r2SCAN gives the (110) face of Na<sub>4</sub>Pd<sub>7</sub>Ga<sub>6</sub> intermetallic (#229) a surface energy of 0.93 J/m². r2SCAN gives barium lead titanium oxide (Ba<sub>2</sub>PbTiO<sub>6</sub>) (#166) a shear modulus of 90 GPa and a Young's modulus of 226 GPa. the study of doping limits (r2SCAN, against HSE06's band edges) predicts that Cs2 Cu1 Ga1 Li2 S4 (#72) has a p-type doping limit above the valence-band top of 0.25 eV and a n-type doping limit below the conduction-band bottom of 1.93 eV. r2SCAN predicts that Ge4TeSe3 (P3m1) has a formation energy of -0.18 eV per atom. r2SCAN gives the (311) face of ThPd<sub>6</sub>Sn intermetallic (#225) a surface energy of 1.47 J/m². r2SCANh gives Ag15 B8 Cu1 Ga8 O32 (#5) a formation energy of -1.50 eV per atom. r2SCAN predicts that La<sub>3</sub>Lu<sub>3</sub>MoSn<sub>2</sub> intermetallic (#189) has a density of 7.95 g/cm³, an energy above competing phases of 39 meV/atom, a cohesive energy of 4.56 eV/atom and a states at Fermi level of 0.55 per eV per atom. r2SCAN+rVV10 predicts that GeTe3 (P-3m1) has a density of 6.64 g/cm³, an energy above competing phases of 100 meV/atom, a cohesive energy of 2.83 eV/atom and a states at Fermi level of 0.53 per eV per atom. r2SCAN predicts that Pb2ZrO6 (P42/mnm) (remark: no self-trapped carrier was found) has an electron self-trapping energy of 0.00 eV. r2SCAN predicts that titanium molybdenum aluminum silicide (TiMoAl<sub>2</sub>Si<sub>2</sub>) (#22) has a density of 4.82 g/cm³, a cohesive energy of 4.85 eV/atom and a states at Fermi level of 0.404 per eV per atom. r2SCAN+rVV10 predicts that bismuth selenide (Bi<sub>5</sub>Se<sub>8</sub>) (#166) has a shear modulus of 14 GPa and a Young's modulus of 36 GPa. r2SCAN gives Al8 Be4 La1 Mg4 N16 Na1 Sr2 (#82) (no spin) a calculated band gap of 2.92 eV. r2SCAN+rVV10 gives P2 Ra2 S6 (#2) a shear modulus of 13 GPa and a Young's modulus of 34 GPa. r2SCAN gives Ni<sub>2</sub>Pt<sub>7</sub> intermetallic (#71) a largest atomic moment of 1.06 μB, a magnetisation of 0.42 T, a size of the spin polarisation at Fermi level of 42 % and a lead of parallel spins over the best other order of 18 meV per magnetic atom. r2SCAN+U predicts that magnesium iron vanadium oxide (MgFe<sub>5</sub>V<sub>6</sub>O<sub>24</sub>) (#1) has a Young's modulus of 110 GPa. r2SCAN predicts that the (100) surface of NaGa3Ge (P4/mmm) has a surface energy of 0.54 J/m². r2SCANh predicts that Ge6 In14 Pd1 S28 (#2) has a volume of 22.7 Å³ per atom. r2SCAN predicts that TiV<sub>4</sub>Ag intermetallic (#129) has a volume of 14.7 Å³ per atom. HSE06 predicts that tetragonal barium yttrium tantalate has a calculated band gap of 5.08 eV. Measurements on Ba2YTaO6 (Fm-3m) find a band gap of 4.6 eV (powder, diffuse reflectance). HSE06 gives Hf3Zr3W4N6S8Br4F2 (R3) a calculated least direct gap of 2.11 eV. r2SCAN+rVV10 predicts that the Cl1 K1 Xe34 (20-21) surface (#187) (remark: perhaps lowered by a distortion) has a surface energy of 0.08 J/m². HSE06 predicts that Mg2NiW2TeO12 (P2/c) has a net magnetic moment of 0.00 μB per atom. r2SCAN predicts that Ce1 O40 Sn4 Tc1 Ti14 (#2) has an energy above competing phases of 49 meV/atom. HSE06 predicts that Ir1 O12 Sb2 Sc1 Sr4 (#148) has a calculated band gap of 2.58 eV. a search for hops corrected in HSE06 (with a learned potential, which alone relaxed some or all structures) predicts that ZnAl3GeN5 (C2221) has a migration barrier for interstitial Cu along the easiest path, by HSE06 of 1.38 eV. a search for hops corrected in HSE06 (with a learned potential, which alone relaxed some or all structures) gives cubic antiperovskite lithium oxychloride a migration barrier for Li by vacancies in all three directions, by HSE06 of 0.33 eV. r2SCAN predicts that V19S36 (P1) has a formation energy of -1.06 eV per atom. r2SCAN gives tungsten rhenium silicide (W<sub>5</sub>ReSi<sub>12</sub>) (#10) a volume of 13.3 Å³ per atom. r2SCAN gives the (101) surface of BaCaNi3Ge2 (Pmma) (no spin) a surface energy of 0.97 J/m². r2SCAN predicts that gamma-Cu<sub>3</sub>SbS<sub>3</sub> has a formation energy of -0.28 eV per atom. Measurements on Cu3SbS3 (P21/c) find a formation enthalpy of -189.3 kJ/mol (powder, 298 K, EMF with solid electrolyte). r2SCAN+U predicts that lutetium iron oxide (LuFe<sub>2</sub>O<sub>5</sub>) (#14) has a largest atomic moment of 3.78 μB and a magnetisation of 0.00 T. r2SCAN gives Al1 Cs1 Ge1 O4 (#28) a volume of 17.4 Å³ per atom.